Ge5C3 (P-43m); GFN1-xTB (tight binding); empirically predicted hardness HV: 10.29 GPa; speed of sound (longitudinal, polycrystalline): 6.250 km/s; aggregate shear-wave velocity VS: 3.548 km/s; elastic Debye temperature θD: 472.9 K
MnIrPt6 (I4/mmm), +1.2% biaxial strain in the (001) plane; PBEsol+DMFT; largest long-lived d-shell local moment in the paramagnetic state: 4.290 μ_B; max. d-shell μ_inst: 4.361 μ_B
monoclinic Ni3Se4; HSE06; calculated band gap: 0.00 eV [experiment: band gap 0 eV (metallic, no gap)]
C3GeSi3 (R3m, No. 160); SevenNet-0 (machine-learned potential); formation energy from the elements: 0.50 eV per atom
CuInNi2 (P4/mmm, No. 123); PET-OMat-S (machine-learned potential); volume: 13.3 Å3/atom
AgAsBaSr (F-43m, No. 216); PET-MAD-S 1.6 (machine-learned potential); volume: 30.6 Å3/atom
Mg6Te5Se (C2/m); HSE06 (remark: doubtful); electron effective mass m*: 0.23 m_e
perovskite F3KNi (Pm-3m, No. 221), (001)-plane biaxial strain: -0.75%; SevenNet-l3i5 (machine-learned potential); volume: 13.4 Å3/atom
AlIn3N5Y (Imm2, No. 44), lattice parameters set to ScIn3AlN5 values; LDA; electron effective mass m*: 0.12 m_e
FeLuSi (Pnma, No. 62); OFR2; DOS within ~0.4 eV of EF: 1.011 states/eV per atom
Pd3ScZn2 (P4/mmm, No. 123); PET-OMat-S (machine-learned potential); elastic tensor component C44: 49.90 GPa; νH: 0.376
Ba5Mg6 (P-6m2); r²SCAN; D_calc: 3.103 g cm⁻³; mean nearest-neighbour distance: 3.492 Å; cell length a: 6.510 Å; unit cell dimension c: 12.14 Å; mean first-shell distance ⟨R⟩ for the Mg site: 3.483 Å
Al4CuRh3 (P4/mmm, No. 123); r²SCAN; K0: 191 GPa
Bi2CdK2Rb2 (R-3m, No. 166), (10-10)-plane biaxial strain: -1%; PBEsol; strain energy Es: 0.922 meV/atom; average in-plane stress (σxx + σyy)/2 (tensile > 0): -0.263 GPa
NbSe8Ta2W (Pmm2, No. 25); rev-vdW-DF2; DOS within ~0.4 eV of EF: 0.608 states/eV per atom
Ru4NiAl5 (C2/m); LDA; DOS within ~0.2 eV of EF: 0.537 states/eV per atom
AuEu (Cmcm, No. 63), under biaxial strain of +1.6% in the (001) plane, other dimensions fixed; r²SCAN; magnetization M: 3.64 μB per atom
Hf4AlC2Se (P-6m2), +1.5% biaxial strain in the (0001) plane; optB86b-vdW; calculated band gap: 0.00 eV
BeMg2SeTe2 (Imm2, No. 44), (010)-plane biaxial strain: -2.4%; HSEsol; E_onset (α = 10 μm⁻¹): 4.251 eV; reflectance R at λ = 589 nm: 18.25 %; n at 589 nm: 2.491; extinction coefficient κ (λ = 589 nm): 0.001; n at 193 nm: 2.186; extinction coefficient κ (λ = 193 nm): 2.547
AuZn (P4/mmm, No. 123), lattice parameters set to TaAu values; HSE06; calculated band gap: 0.00 eV [experiment: unstrained AuZn (CsCl type, Pm-3m): band gap 0 eV (a metal, no gap)]
MgCdHg2S4 (R3m); PBEsol (remark: without LO-TO splitting); maximum zone-center phonon frequency (no LO-TO splitting): 352 cm^-1
Ba2LaTaO6 (R-3); HSE06 (remark: doubtful: the cell's symmetry or starting geometry may have kept it from a lower structure); electron effective mass m*: 0.76 m_e
O4ScY (Cm, No. 8), (001)-plane biaxial strain: -1%; HSE06+BSE; lowest direct exciton binding energy: 1.175 eV; spectral position of the lowest-energy bright exciton: 4.383 eV; refractive index n at 589 nm with electron-hole interaction: 2.116
Br2I6NbTa (C2, No. 5), under uniaxial strain of +1.5% in the [010] direction, other dimensions fixed; MN12-SX; calculated lowest direct band-gap energy E_dir: 1.237 eV
MgCuZn2O4 (I-42m), at 4 GPa; r²SCAN; DOS within ~0.2 eV of EF: 0.588 states/eV per atom; spin polarisation of the electronic states near the Fermi level: -99.90 %; highest spin moment of any atom: 0.602 μ_B
TiCo3Ni2 (Amm2), on the lattice of FeCo3Ni2; PBEsol; DOS within ~0.2 eV of EF: 1.163 states/eV per atom; spin polarisation of the electronic states near the Fermi level: -33.53 %; highest spin moment of any atom: 1.237 μ_B
AgZnGaS3 (Cm), +2% biaxial strain in the (001) plane; HSE06; calculated band gap: 1.86 eV
CdMg2Ti (P4/mmm, No. 123); SG4; K0: 66 GPa
Ge2H2O3 (R-3, No. 148); TM; E_onset (α = 10 μm⁻¹): 5.347 eV; reflectance R at λ = 589 nm: 7.194 %; n at 589 nm: 1.733; extinction coefficient κ (λ = 589 nm): 0.000; n at 193 nm: 2.208; extinction coefficient κ (λ = 193 nm): 0.638
CuNi (Pmma, No. 51); HSE06 (remark: doubtful: a missing or small moment may come from starting with too little spin, or none); volume: 11.2 Å3/atom
Al3AsBi4In2 (R3m, No. 160); r2SCAN-L; volume: 32.8 Å3/atom
AsGaInP (Pmm2, No. 25), at 1 GPa; HSE06; calculated band gap: 1.22 eV